Computed values

| Formula | Symmetry | System | observed | Theory | Volume [Å³/atom] |
|---|---|---|---|---|---|
| HfSi2O6 | C222, orthorhombic | - | - | PBE | 17.3 |
| Hg2SnSe4 | I-4 | -2% biaxial strain in the (001) plane | unstrained Hg2SnSe4 (I-4): volume 27.55 Å³/atom (diffraction) | LDA | 26.3 |
| In2GaAlS6 | P-6m2 | at 1 GPa | - | PBEsol | 20.4 |
| Sn2S3Se | P3m1 | +1% biaxial strain in the (0001) plane | - | PET-OMat-S+D3(BJ) (machine-learned potential) | 23.6 |